Simulation summary

Calculations on Ru2B3 (P6_3/mmc) with r2SCAN+SOC yield an average DOS within approximately ±0.4 eV of the Fermi level of 0.194 states/eV per atom. With DFT-PBEsol, we obtain for the (001) surface plane of CoZrGe (Pnma) (7.1 Å film) an average DOS within approximately ±0.2 eV of the Fermi level of 1.020 states/eV per atom. Calculations on a neutral O interstitial in SrMgRh4 (F-43m) (24-atom cell) with DFT-HSE06 yield an average DOS within approximately ±0.4 eV of the Fermi level of 0.542 states/eV per atom. Calculations on a sheet of ordered PtSe1.5Te0.5 (Pm) (2 layers) with r2SCAN+D3(BJ) (remark: doubtful) yield an IP of 4.45 eV. Calculations on a Br dopant on an O site (site 2 of 6) in ZrSc3O6 (P2_1/m) (1 in 24) with DFT-HSE06 yield a substitution energy of 7.09 eV. Calculations on Nb2NiS4Se2 (C2/m) with r2SCAN+D3(BJ) yield an average DOS within approximately ±0.4 eV of the Fermi level of 0.162 states/eV per atom. Calculations on SnMgP (P4/nmm) with SevenNet-0 (machine-learned potential) (remark: without LO-TO splitting) yield a highest phonon wavenumber at q = 0 (without LO–TO splitting) of 331 cm-1. Calculations on the (010) surface plane of AgNaF2 (R-3m) (9.8 Å film) with HISS+SOC yield a calculated band-gap energy of 4.25 eV. Calculations on a neutral vacancy on the O sublattice (site 5 of 8) in ordered Hf0.25Ti0.75O2 (Cm) (36-atom cell) with DFT-r2SCAN yield a calculated largest energy gap near the Fermi level of 2.393 eV and a calculated HOMO-LUMO energy gap ΔEHL of 0.212 eV. Calculations on FeZr3 (Cmcm) with DFT-r2SCAN yield a lattice parameter a of 3.248 Å, a b-axis lattice constant of 10.94 Å, a cell length c of 8.982 Å, a mass density of 6.861 g/cm3, a mean nearest-neighbor separation of 2.576 Å and a smallest interatomic separation of 2.564 Å. When it is measured, a = 3.321, b = 10.966, c = 8.825 Å (diffraction, on the paper's own axes). With r2SCAN+D3(BJ)-ATM, we obtain for BaSr2Au3O6 (C2/m) an average DOS within approximately ±0.4 eV of the Fermi level of 1.118 states/eV per atom and an energy relative to the composition-weighted average of BaAuO2 and SrAuO2 in their R-3m forms of 2.019 meV per atom. With mBEEF, we obtain for a neutral vacancy on the Rh sublattice in Rh2FeS4 (I4_1/amd) (28-atom cell, from the pure elements) (remark: doubtful: it includes the strain energy of another functional's geometry) a defect formation enthalpy ΔHf of 1.46 eV. Calculations on the (001) surface of HfAgZn (P4/nmm) (10.7 Å film) with SevenNet-0 (machine-learned potential) yield a surface energy per unit area of 2.39 J m⁻². With DFT-PBEsol, we obtain for a neutral vacancy on the C sublattice in Zn2Ru2LaC (P4/mmm) (24-atom cell) an average DOS within approximately ±0.4 eV of the Fermi level of 0.671 states/eV per atom. With r2SCAN+D3(BJ)-ATM+SOC, we obtain for the (010) surface plane of ordered Sc0.75In0.25N (Pmmn) (11.3 Å film) an IP of 3.94 eV. Calculations on Co substituting for Bi in tetragonal zircon BiVO4 (I41/amd) (12.5% Co) with PBEsol+DMFT yield a maximum PM-phase persistent d-shell moment of 3.754 μB and a largest instantaneous d-electron local moment of 3.786 μB. With AM05, we obtain for W substituting for V in L10 VIr (P4/mmm) (1 in 16) an average DOS within approximately ±0.4 eV of the Fermi level of 1.042 states/eV per atom. With LAK, we obtain for an As dopant on a Hg site in α-HgS (16.7% As) a calculated HOMO-LUMO energy gap ΔEHL of 0.000 eV. With DFT-PBEsol, we obtain for Ti4Si3Ge (P2/m) an average DOS within approximately ±0.4 eV of the Fermi level of 0.584 states/eV per atom, a shear modulus (VRH average) of 58.63 GPa, a Young's modulus E in the Hill approximation of 153.6 GPa and a ν_VRH of 0.310. With HISS, we obtain for a (11-20) film of MgTi3O6 (about 8 Å thick (on the ordered crystal's own axes), with C for the outermost O) a calculated lowest direct band-gap energy E_dir of 1.208 eV. Calculations on a neutral Cd vacancy (site 5 of 6) in Cd6HgTe7 (R3m) (42-atom cell) with DFT-HSE06 yield a calculated largest energy gap near the Fermi level of 0.788 eV and a calculated HOMO-LUMO energy gap ΔEHL of 0.000 eV. With r2SCAN+D3(BJ), we obtain for a sheet of ordered W0.25Mo0.75SeTe (Cm) (1 layer) an average electron effective mass of 0.54 m₀. With DFT-PBEsol, we obtain for a Cd dopant on an Ag site in Ag2YSr2 (P4/mbm) (1 in 12) a substitution energy of 0.05 eV. With DFT (LDA), we obtain for the (010) surface plane of YCaO2Cl (C2/m) (5.9 Å film) an electron affinity χ of 2.07 eV. Calculations on Ni5Ir4 (I4/mmm) with DFT-HSE06 (remark: doubtful: it includes the strain energy of another functional's geometry) yield a ΔEf of 0.15 eV/atom. With rev-vdW-DF2, we obtain for the (101) surface plane of VTi2Ge2 (P4/mbm) (10.8 Å film) an average DOS within approximately ±0.2 eV of the Fermi level of 0.769 states/eV per atom. Calculations on the (110) surface plane of Al3Ru5Ti2 (P2/m) (5.5 Å film) with HISS (remark: doubtful: it includes the strain energy of another functional's geometry) yield a surface energy per unit area of 3.18 J m⁻². Calculations on the (100) surface plane of Ag2Pd5Sc (I4/mmm) (6.0 Å film) with DFT-HSE06 (remark: doubtful: it includes the strain energy of another functional's geometry) yield a surface energy per unit area of 1.38 J m⁻². With rev-vdW-DF2, we obtain for In4Y3Sr (P4/mmm) an average DOS within approximately ±0.4 eV of the Fermi level of 0.623 states/eV per atom. With DFT-r2SCAN, we obtain for a (001) film of Y3Ag8 (about 11 Å thick ({210} on the underlying cubic axes), with Au for the outermost Ag) an average DOS within approximately ±0.2 eV of the Fermi level of 0.607 states/eV per atom. With HSE06+D3(BJ), we obtain for a Pb dopant on an In site (site 3 of 3) in ordered In0.75Ga0.25Se (Cm) (1 in 12) a calculated largest energy gap near the Fermi level of 0.227 eV and a calculated HOMO-LUMO energy gap ΔEHL of 0.000 eV. Calculations on Cu3MnTe4 (P-43m) with WC yield an average DOS within approximately ±0.4 eV of the Fermi level of 0.571 states/eV per atom, a spin polarisation near the Fermi level of 17.62 % and a largest single-site spin moment (m_max) of 3.284 μB.